Computed values

cristobalite-type BAsO4 | r2SCAN+rVV10 | volume: 11.2 Å³/atom; vs measured: volume = 11.26 Å³/atom (diffraction)
Re5Li4N10 in Cm, no. 8 | r2SCAN | volume: 9.8 Å³/atom
Na3LaO2(O2) in P63/mmc | r2SCAN | volume: 14.5 Å³/atom
CdCs2Br4 in Ama2, no. 40 | PBE | volume: 46.8 Å³/atom; vs measured: CdCs2Br4 (Pnma): volume = 40.60 Å³/atom (diffraction)
FeLiF4 in P-421m, no. 113 | r2SCAN+U | volume: 11.0 Å³/atom
SnAg2Mg in Pmmn, no. 59 | PBE | volume: 20.0 Å³/atom
TlErS2 in R-3m | r2SCAN+rVV10 | volume: 25.2 Å³/atom; vs measured: volume = 25.43 Å³/atom (diffraction)
LaK3P6 in R-3c, no. 167 | r2SCAN+rVV10 | volume: 26.6 Å³/atom
GaRuCe in C2/m, no. 12 | r2SCAN | volume: 20.2 Å³/atom
Ti8H7 in Fm-3m, no. 225 | r2SCAN | volume: 9.7 Å³/atom
PdK2Br2Cl2 in C2, no. 5 | r2SCAN | volume: 31.1 Å³/atom
RbSbB2O6 in R-3m, no. 166 | r2SCAN | volume: 13.2 Å³/atom; vs measured: RbSbB2O6 (Cc): volume = 12.67 Å³/atom (293 K, diffraction)
C2H5S2Cl9 in P1, no. 1 | r2SCAN+D4 | volume: 21.4 Å³/atom
LiCa2Pt2 in Immm | r2SCAN | volume: 20.8 Å³/atom
LuPbTlF6 in P-6, no. 174 | HSE06 | volume: 15.0 Å³/atom
BF3 in P212121, no. 19 | r2SCAN+D4 | volume: 12.6 Å³/atom; vs measured: BF3 (P-1): volume = 14.54 Å³/atom (diffraction)
delafossite-type TaCuN2 | r2SCAN | volume: 12.4 Å³/atom; vs measured: volume = 12.38 Å³/atom (293 K, diffraction)
PbBaTe2 in R-3m, no. 166 | r2SCAN+rVV10 | volume: 38.8 Å³/atom
kagome-staircase V2Ni3O8 | r2SCAN+U | volume: 10.7 Å³/atom; vs measured: volume = 10.65 Å³/atom (diffraction)
Mn3GaAs2 in Cmcm | r2SCAN | volume: 16.5 Å³/atom
FeLiSe2 in Pna21, no. 33 | r2SCAN | volume: 23.2 Å³/atom
AlNi6Mn in P4/mmm, no. 123 | r2SCAN | volume: 11.1 Å³/atom
Fe2CaS4 in P4/nbm, no. 125 | r2SCAN | volume: 21.3 Å³/atom
LiCrSe2 in R-3m | PBE | volume: 18.6 Å³/atom
MnSiB2O6 in R-3, no. 148 | r2SCAN+U | volume: 8.7 Å³/atom
U5Co6B2 in P6/mmm | r2SCAN | volume: 13.7 Å³/atom
Ca3Pb in Pm-3m | r2SCAN | volume: 32.0 Å³/atom
Cd2Au4Sr in I4/mmm, no. 139 | r2SCAN | volume: 21.1 Å³/atom
Mn2SiO4 in Fd-3m | PBE | volume: 10.6 Å³/atom; vs measured: Mn2SiO4 (Pnma): volume = 11.62 Å³/atom (diffraction)
Au2BrCl in Cmm2, no. 35 | r2SCAN+rVV10 | volume: 26.0 Å³/atom
BiAu2K in Pmmn, no. 59 | r2SCAN | volume: 31.1 Å³/atom
Fe6ZrGe6 in P6/mmm, no. 191 | r2SCAN | volume: 13.9 Å³/atom; vs measured: volume = 13.59 Å³/atom (diffraction)